| crystal | symmetry | system | functional | remark | result | experimental value |
|---|---|---|---|---|---|---|
| hexagonal RhYZn | P6̄2m | (101̄0)-oriented surface, 18.3 Å film | DFT (PBEsol) | - | specific surface energy 1.52 J m-2 | - |
| layered LiRhO2 | R-3m | (11-20) surface, 6.1 Å film | DFT (PBEsol) | - | E_vac − E_F 4.38 eV | - |
| AuGeLa₂ | - | (110)-oriented film, about 10 Å thick (on the ordered crystal's own axes), with Ce for the outermost La | r2SCAN meta-GGA | - | net spin moment 0.48 Bohr magnetons per atom | - |
| monoclinic MoSe₈TaW₂ | Cm | Te-for-Se substitution (site 8 of 8), 3.12% Te | r2SCAN+D3(BJ) | - | DOS within ~0.4 eV of E_F 0.231 states/eV per atom | - |
| tetragonal HfMn₂Nb | P4/mmm | - | PBEsol+DMFT | - | maximum PM-phase persistent d-shell moment 0.334 μ_B; maximum instantaneous local moment of a d shell 1.895 μ_B | - |
| tetragonal In₂Pd₉Y | P4/mmm | Ni-for-Pd substitution (site 4 of 4), 1 in 18 | r2SCAN meta-GGA | - | DOS within ~0.4 eV of E_F 0.592 states/eV per atom; spin polarization around the Fermi energy -13.09 %; total spin moment per cell 1.205 μ_B; largest single-site spin moment (m_max) 0.850 μ_B | - |
| orthorhombic Co₃Ni₆Rh₃Zr₄ | Fmmm | - | BEEF-vdW | - | DOS within ~0.4 eV of E_F 0.810 states/eV per atom; spin polarization around the Fermi energy -38.19 %; largest single-site spin moment (m_max) 1.040 μ_B | - |
| Ti2Ru4PtAl3 | R3m | neutral Pt-on-Ru antisite (site 2 of 4), 30-atom cell, from the pure elements | HSE06 hybrid DFT | doubtful: it includes the strain energy of another functional's geometry | E_form -1.22 eV | - |
| orthorhombic RuSiTa | Pnma | neutral antisite Ru on the Ta sublattice, 24-atom cell, from the pure elements | DFT (PBEsol) | - | E_form 0.84 eV | - |
| trigonal In₅SbTe₉ | P31m | - | HSE06+D3(BJ) | - | calculated VBM–CBM gap 0.00 eV | - |
| tetragonal Ge₂Sn | I4₁/amd | (101)-oriented surface, 8.2 Å film, hydrogen-capped | HSE06 hybrid DFT | doubtful: it includes the strain energy of another functional's geometry | excess energy per unit surface area vs. the bulk and free H₂ molecules 0.323 J m-2 | - |
| CaYPd6 | P-6m2 | neutral Pd vacancy (site 2 of 2), 24-atom cell | HISS | - | DOS within ~0.4 eV of E_F 0.242 states/eV per atom | - |
| tetragonal Al₃Co | P4₂/mnm | (100)-oriented surface, 9.3 Å film | DFT-LDA | doubtful: it includes the strain energy of another functional's geometry | specific surface energy 2.18 J m-2 | - |
| tetragonal Au₂Cu | I4/mmm | Ni-for-Au substitution, 1 in 18 | DFT (PBEsol) | - | substitutional energy 0.31 eV | - |
| monoclinic BiIn₂Sb₃Te₉ | Cm | two-dimensional crystal, 1 layer | rVV10 | - | ionisation energy 5.22 eV | - |
| orthorhombic FeNi₈Pd₆Pt | Cmmm | - | SevenNet-l3i5 (machine-learned potential) | - | G_VRH 57.30 GPa; Young's modulus (Voigt–Reuss–Hill average) 155.2 GPa; largest normal-mode wavenumber at the simulation cell's Brillouin-zone center 242.8 cm⁻¹; energy of mixing ΔE_mix (reference states: PtPd₃Ni₄ and FePd₃Ni₄, both in space group I4/mmm) 3.720 meV/atom; ν_H 0.354; isotropic aggregate V_P 4.854 km/s | - |
| rhombohedral ordered Ba₀.₅Sr₀.₅F | R3̄m | - | DFT-LDA | - | calculated VBM–CBM gap 0.00 eV | - |
| NiWO4 | P2/c | Pt substituting for Ni, 1 in 4 | PBE0-1/3 | doubtful: the moment doesn't fit the electron count, so bands are partly filled on this k-mesh | calculated max. energy gap near E_F 1.914 eV; calculated energy separation between the highest filled and lowest empty states 0.000 eV; total spin moment per cell 4.75 μ_B; largest single-site spin moment (m_max) 1.744 μ_B | undoped NiWO4 (monoclinic wolframite, P2/c): band gap = 3.0 eV (powder, 300 K, optical absorption) |
| MgSeO3 | Pnma | (100) surface, 11.8 Å film | r2SCAN meta-GGA | - | electron affinity (EA) 3.13 eV | - |
| tetragonal HfRu₃Sc₂ | P4/mmm | neutral antisite Sc on the Hf sublattice, 24-atom cell, from the pure elements | HSE06 hybrid DFT | doubtful: it includes the strain energy of another functional's geometry | E_form 0.80 eV | - |
| tetragonal BiLaO₂Te | I4mm | (100)-oriented surface, 8.1 Å film | BEEF-vdW | doubtful: it includes the strain energy of another functional's geometry | specific surface energy 0.73 J m-2 | - |
| orthorhombic ScSi | Pnma | - | GAM | - | DOS within ~0.4 eV of E_F 0.477 states/eV per atom | - |
| tetragonal CoGaMo | I4mm | (110)-oriented surface, 13.7 Å film | r2SCAN+rVV10 | doubtful: it includes the strain energy of another functional's geometry | specific surface energy 2.40 J m-2 | - |
| Ga4Se3Te3 | Cm | neutral Se-on-Te antisite (site 2 of 3), 30-atom cell, from the pure elements | MS1 | doubtful: it includes the strain energy of another functional's geometry | E_form -0.44 eV | - |
| tetragonal CuMnZr₂ | P4/mmm | (110)-oriented surface, 9.0 Å film | r2SCAN meta-GGA | - | mean nearest-neighbour (NN) spacing 2.636 Å; film thickness (nucleus to nucleus) 6.911 Å; shortest interatomic contact 2.530 Å | - |
| tetragonal ordered Zr₀.₈Ti₀.₂In | P4/mmm | neutral antisite In on the Ti sublattice, 40-atom cell | r2SCAN meta-GGA | - | DOS within ~0.4 eV of E_F 0.573 states/eV per atom | - |
| tetragonal ordered LaGa₀.₈Al₀.₂ | P4/mmm | (101)-oriented surface, 10.9 Å film | r2SCAN+SOC | doubtful: it includes the strain energy of another functional's geometry | specific surface energy 1.13 J m-2 | - |
| Cs3RbLi2Sb2 | Pm | - | HSE06 hybrid DFT | - | calculated VBM–CBM gap 1.42 eV | - |
| Sc4GeSe3 | I4/mmm | neutral Se vacancy (site 2 of 2), 32-atom cell, from the pure elements | r2SCAN meta-GGA | - | E_form 4.37 eV | - |
| cubic Cl₆Cs₂Ru | Fm3̄m | (110)-oriented surface, 7.2 Å film | HSE06 hybrid DFT | - | net spin moment 0.22 Bohr magnetons per atom | - |
| tetragonal GeO₈SiSnZr | I4̄m2 | - | DFT (PBEsol) | - | polycrystalline shear wave velocity 4.011 km/s; Debye temperature from elastic constants 595.2 K | - |
| tetragonal CoMoNi₂Si₅ | I4̄m2 | neutral antisite Mo on the Co sublattice, 45-atom cell | r2SCAN meta-GGA | - | DOS within ~0.4 eV of E_F 0.366 states/eV per atom | - |